Computed values

compound & space group & system & theory & remark & result & expt. \\
\hline
ZrSnO4 & C2/c & (001) surface, 7.6 Å film & HISS & - & VBM depth below vacuum 8.05 eV & - \\
monoclinic CoRhAs$_2$P$_2$ & Pc & - & optPBE-vdW & - & directionally averaged hole effective mass (harmonic mean) 0.618 m_0; median energy of optical transitions 2.675 eV & - \\
In3S4 & I41/amd & Fe substituting for In (4-fold site), 1 in 12 & DFT (LDA) & - & DOS near E$_F$ (about ±0.4 eV) 0.334 states/eV per atom; spin polarisation of the electronic states near the Fermi level -37.88 %; net μ$_{spin}$ per cell 2.905 μB; highest spin moment of any atom 3.159 μB & - \\
D022 VPt$_3$ & - & Hf incorporated on the vanadium sublattice, 1/9 substitution & r2SCAN-L & - & DOS near E$_F$ (about ±0.4 eV) 0.883 states/eV per atom; spin polarisation of the electronic states near the Fermi level 31.86 %; net μ$_{spin}$ per cell 7.106 μB; highest spin moment of any atom 1.026 μB & - \\
W2MoSe2Te4 & P-6m2 & neutral W-on-Te antisite (site 2 of 2), 36-atom cell & LAK & doubtful & net μ$_{spin}$ per cell 0.222 μB; highest spin moment of any atom 0.363 μB & - \\
monoclinic Hf$_3$Zr$_5$C$_2$N$_2$ & C2 & - & MACE-MPA-0 (machine-learned potential) & - & v$_t$ (polycrystal) 2.983 km s⁻¹; Debye temperature Θ$_D$ from the average sound velocity 389.2 K & - \\
rhombohedral Ga$_3$Al$_2$N$_3$As$_2$ & R3m & Sn incorporated on the As sublattice (next to 4 Ga), Sn doping level: 12.5% & DFT (r2SCAN) & - & a 3.454 Å; unit-cell edge length c 44.44 Å; average nearest-neighbor distance at the 4-coordinate dopant site 2.509 Å; relative change in mean atomic volume 0.940 % & - \\
beta-TeO$_3$ & - & - & TM & - & calculated largest E$_g$ near the Fermi energy 1.596 eV; calculated HOMO-LUMO energy gap ΔE$_{HL}$ 1.596 eV & optical gap 3.1 eV (at an unstated temperature, by diffuse reflectance) \\
NiIn4 & R-3m & - & vdW-DF3-opt1 & - & DOS near E$_F$ (about ±0.4 eV) 0.494 states/eV per atom & - \\
monoclinic In$_2$GaAl$_3$N$_6$ & Pm & Si incorporated on the N sublattice (site 2 of 6), Si doping level: 4.17% & DFT (r2SCAN) & - & net μ$_{spin}$ per cell 1 μB; highest spin moment of any atom 0.218 μB & - \\
CoCuAl5 & R3m & (11-20) surface, 7.0 Å film & DFT-PBEsol & - & γ$_{surf}$ 1.43 J/m^2 & - \\
ZrAu & P4/mmm & (110) surface, 10.7 Å film & SCAN+rVV10 & - & γ$_{surf}$ 1.68 J/m^2 & - \\
tetragonal Ba$_3$In$_2$O$_5$Se & P4/mmm & P incorporated on the Se sublattice, 1/4 substitution & optB88-vdW & - & net μ$_{spin}$ per cell 1.062 μB; highest spin moment of any atom 0.674 μB & - \\
LaNbMnGe2 & I-4m2 & (100) surface, 4.0 Å film & DFT-PBEsol & - & DOS near E$_F$ (about ±0.2 eV) 0.875 states/eV per atom; spin polarisation of the electronic states near the Fermi level -9.25 %; highest spin moment of any atom 2.206 μB & - \\
hexagonal MnFeGe & P$\bar{6}$2m & neutral Ge vacancy (next to 6 Fe and 3 Mn), calculated in a cell of 27 atoms & EV93 & - & DOS near E$_F$ (about ±0.4 eV) 0.729 states/eV per atom; spin polarisation of the electronic states near the Fermi level -33.48 %; net μ$_{spin}$ per cell 45.66 μB; highest spin moment of any atom 3.039 μB & - \\
monoclinic TaSn$_4$S$_5$Se$_5$ & Cm & sheet, 1 layer thick & HSE06+D3(BJ) & doubtful & vacuum work function 5.45 eV & - \\
orthorhombic Ga$_2$Al$_2$PAs$_3$ & Fmm2 & neutral As self-interstitial, 40-atom supercell, elemental reference states & DFT (r2SCAN) & - & ΔE$_f$ 4.00 eV & - \\
trigonal SnGe$_8$Si$_3$ & P3m1 & As incorporated on the Ge sublattice (site 1 of 8), 1/32 substitution & hybrid DFT (HSE06) & - & calculated HOMO-LUMO energy gap ΔE$_{HL}$ 0.000 eV & - \\
tetragonal Ta$_3$Mo$_3$CN$_3$ & P4mm & W incorporated on the Mo sublattice (next to 2 N), 1/12 substitution & r2SCAN+SOC & doubtful: it includes the strain energy of another functional's geometry & substitutional energy 0.33 eV & - \\
diamond cubic Sn & - & substitutional Y dopant, 1/32 substitution & DFT (r2SCAN) & doubtful & substitutional energy 0.72 eV & - \\
orthorhombic RuCo$_2$Ni$_2$RhAl$_6$ & Pmm2 & - & vdW-DF2 & doubtful: it includes the strain energy of another functional's geometry & enthalpy of mixing ΔH$_{mix}$ from the Pmm2 end members RuCo$_2$Ni$_3$Al$_6$ and RuCo$_2$Rh$_3$Al$_6$ 0.931 meV/atom & - \\
rhombohedral Ba$_4$IrO$_6$ & R$\bar{3}$c & Rb incorporated on the Ba sublattice (8-fold site), 1/16 substitution & DFT-PBEsol & - & net μ$_{spin}$ per cell 4.996 μB; highest spin moment of any atom 0.587 μB & - \\
tetragonal NbCu$_2$ & I4/mmm & (101) face, 10.5 Å thick layer & BEEF-vdW & - & vacuum work function 4.60 eV & - \\
tetragonal CdZn$_2$O$_3$ & I$\bar{4}$m2 & (100) face, 8.3 Å thick layer & DFT (r2SCAN) & - & electron affinity 4.77 eV & - \\